Simulation summary

## Ge1 Si3 Sn2 [P3m1], neutral V_Sn (site 2 of 2), 24-atom host supercell
DFT-r2SCAN results
density of states within about 0.4 eV of the Fermi energy: 0.258 states/eV per atom

## Hf1 Mo1 O5 [Cm], (010) facet, thickness t = 7.7 Å
DFT-PBEsol results
E_surf: 0.30 J/m2

## gallium selenide (GaSe) [P-6m2], ultrathin sheet, 1L
DFT (LDA) results
VBM depth below vacuum: 6.08 eV
experimental value: GaSe (P-6m2): ionisation energy 5.4 eV (ultraviolet photoemission in ultrahigh vacuum)

## trigonal Te [P3121]
DFT-PBE results
theoretical band-gap energy: 0.19 eV
experimental value: band gap 0.34 eV (crystalline Te)

## columbite titanium dioxide, neutral He_i, 24-atom supercell, O-rich conditions
DFT (LDA) results
remark: doubtful: it includes the strain energy of another functional's geometry
defect formation energy: 1.40 eV

## VO2, (100) film, about 11 Å thick, with Se for the outermost O
vdW-DF2 results
workfunction: 5.44 eV

## Au1 Cs1 Te1 [Pmma], As_Te, biaxial ε_∥ = -2.4% on (001), doping level 1/8
DFT-PBEsol results
cell parameter a: 5.781 Å
cell length b: 5.259 Å
c lattice constant: 7.391 Å
avg. dopant–NN distance (2 neighbors): 2.428 Å
relative change in volume per atom: 0.021 %

## Bi13 O20 [I23], neutral V_Bi (4-fold site), 33-atom host supercell
DFT-r2SCAN results
average outward movement of the atoms coordinating the defect site: 0.802 Å
max. displacement of host atoms: 0.802 Å

## Ge2 N4 Si1 [Cc]
DFT (LDA) results
theoretical band-gap energy: 2.33 eV

## ordered Sc0.5Al0.5HfZrN [P3m1]
PBE+rVV10L results
density of states within about 0.4 eV of the Fermi energy: 0.661 states/eV per atom

## BiSbSeTe2, neutral Sb vacancy in a sheet, 35-atom cell
DFT-HSE06 results
remark: doubtful
net spin magnetic moment per cell: 1 μB

## F6 In1 Li1 Tl2 [Fm-3m], Sn_In, 1-in-4 replacement
DFT-PBE results
cell parameter a: 8.587 Å
avg. dopant–NN distance (6 neighbors): 2.181 Å
relative change in volume per atom: 0.964 %

## zinc tin nitride (ZnSnN2) [R3m], (11-20) facet, thickness t = 3.4 Å
DFT-PBE results
VBM depth below vacuum: 5.51 eV

## SnZnSe2 [R3m], sheet, 1 layer
DFT-r2SCAN results
remark: doubtful
CBM depth below vacuum: 4.99 eV

## rock salt lanthanum monoselenide, S_Se, 1-in-16 replacement
DFT-PBE results
substitutional energy: -0.28 eV

## Co1 Ru1 Si2, thin film exposing the (100) face, thickness ~9 Å, Pt replacing the outermost Ru atoms
DFT-r2SCAN results
density of states within about 0.2 eV of the Fermi energy: 0.350 states/eV per atom
spin polarisation near the Fermi level: 34.07 %
largest on-site spin moment: 1.009 μB

## Bi1 Sb3 Se6, ultrathin sheet
DFT (LDA) results
CBM depth below vacuum: 5.00 eV

## LiZn, (111) film, about 14 Å thick, with Ga for the outermost Zn
DFT-PBEsol results
density of states within about 0.2 eV of the Fermi energy: 0.309 states/eV per atom

## Cd2 Pt1 Zn1 [P4/mmm]
PET-MAD-S 1.6 (machine-learned potential) results
volume: 17.4 Å³ per atom

## Si [I41/amd], Sb substituting for Si, under -0.8% of biaxial strain in the (001) plane, 1 in 32
DFT-PBEsol results
theoretical largest energy gap near the Fermi level: 0.279 eV
theoretical energy separation between the highest filled and lowest empty states: 0.000 eV
experimental value: undoped Si (diamond structure, Fd-3m): band gap 1.1 eV (0 K)

## Hf1 O4 Sn1 [Cmmm], (010) facet, thickness t = 13.6 Å
HSE06@PBE results
theoretical band-gap energy: 3.67 eV

## Ni3Sn2 [Pnma]
DFT-PBE results
theoretical band-gap energy: 0.00 eV

## Al2 Si2 Sr1 [P-3m1], (11-20) facet, thickness t = 6.3 Å
PET-OMAD-S (machine-learned potential) results
E_surf: 0.90 J/m2

## tetragonal BaNi2As2 [I4/mmm], P substituting for As, 10% P
DFT-PBE results
density of states within about 0.4 eV of the Fermi energy: 0.764 states/eV per atom

## Ga4 Ni3 [C2/m], (001) facet, thickness t = 9.3 Å
vdW-DF-C09 results
theoretical band-gap energy: 0.00 eV

## RuRh [P-6m2], (11-20) surface, 5.4 Å film
RPBE results
workfunction: 4.41 eV

## ordered Hf0.5Ti0.5SnS4 [C2/m]
DFT-PBE results
volume: 23.3 Å³ per atom

## Br1 Cl2 Na3 [P-6m2], neutral V_Na (next to 6 Cl), 24-atom host supercell
DFT-PBEsol results
remark: doubtful
net spin magnetic moment per cell: 0.001 μB
largest on-site spin moment: 0.000 μB

## Co1 Fe2 O3, thin film exposing the (001) face, thickness ~13 Å, Sn replacing the outermost Fe atoms
DFT (LDA) results
net spin moment: 1.13 μB per atom

## Al3 Co2 Ni1 [P-3m1], neutral V_Co, 36-atom simulation cell, with respect to the elemental phases
MACE-MPA-0 (machine-learned potential) results
defect formation energy: 0.95 eV

## hcp Ru [P63/mmc], (10-10) surface, 7.0 Å film
DFT (LDA) results
workfunction: 5.19 eV
experimental value: work function 4.6 eV (single crystal, (10-10) face, recommended from several methods)

## hcp Rh [P63/mmc], (0001) surface, 10.8 Å film
DFT-PBE results
density of states within about 0.2 eV of the Fermi energy: 1.675 states/eV per atom